Simulation summary

In experiments on unstrained BiSI (Pnma), the smallest direct gap is 1.63 eV (room-temperature photoluminescence peak). When demicheleite-(I) (BiSI) (Pnma) (uniaxial strain ∥ [100]: -3%) is calculated with HSE06@PBE, the computed min. direct gap is 2.492 eV.
We ran GGA-PBE on ordered Cd$_{0.5}$Zn$_{0.5}$F$_{2}$ (Cmmm) (under 12 GPa) and found that its computed min. direct gap is 3.008 eV.
When Ge$_{3}$Hf$_{3}$N$_{8}$ (Cc) is calculated with r²SCAN, the computed min. direct gap is 2.878 eV.
We ran PBE+SOC on a sheet of Tl2O (+3% biaxial strain in its plane) and found that its computed min. direct gap is 1.071 eV.
When AlBiO$_{3}$ (R3m) (-1.2% equibiaxial strain in (0001)) is calculated with HSE06@PBE, the computed min. direct gap is 4.045 eV.
We ran GGA-PBE on InNaS$_{2}$ (R$\bar{3}$m) and found that its computed min. direct gap is 2.097 eV.
When Zn$_{5}$SSe$_{3}$Te (Imm2) is calculated with HSE, the computed min. direct gap is 2.194 eV.
We ran GGA-PBEsol on GaTlSeTe (Fmmm) (uniaxial strain ∥ [100]: +0.8%) and found that its computed min. direct gap is 0.197 eV.
When InZnScO$_{4}$ (R3m) (sheared by +4.5% between the [0001] and [11$\bar{2}$0] axes) is calculated with PBE+U, the computed min. direct gap is 2.196 eV.
In experiments on In0.5Al0.5P (alloy, F-43m), the smallest direct gap is 2.61 eV (film, 6e+17 carriers per cm³, p-type cladding layer in laser structure, photoreflectance). We ran GGA-PBE on ordered In$_{0.5}$Al$_{0.5}$P (P3m1) (+1% equibiaxial strain in (0001)) and found that its computed min. direct gap is 1.234 eV.
We ran PBE+D3 on Cd$_{2}$PI (R3m) (remark: doubtful: the gap is so narrow that the bands may be crossed or inverted) and found that its computed min. direct gap is 0.062 eV.
When Na2CO3 (P63/mmc) (+1.5% biaxial strain in the (0001) plane) is calculated with GGA-PBE, the computed min. direct gap is 3.211 eV.
When PbCl2-type BaBr$_{2}$ is calculated with HSE06@PBE, the computed min. direct gap is 5.547 eV.
When Al0.25In0.75P (alloy, P63mc) is measured, the band gap is 2.05 eV (nanostructure, 300 K, cathodoluminescence). When ordered Al$_{0.25}$In$_{0.75}$P (P$\bar{4}$3m) (uniaxial strain ∥ [110]: +2%) is calculated with GW (G0W0@PBEsol), the computed min. direct gap is 1.678 eV.
When a sheet of WSeTe is calculated with HSE06@PBE, the computed min. direct gap is 1.844 eV.
We ran GGA-PBE on GeSc$_{2}$Se$_{2}$Te$_{2}$ (I$\bar{4}$m2) (-1% equibiaxial strain in (001)) and found that its computed min. direct gap is 0.466 eV.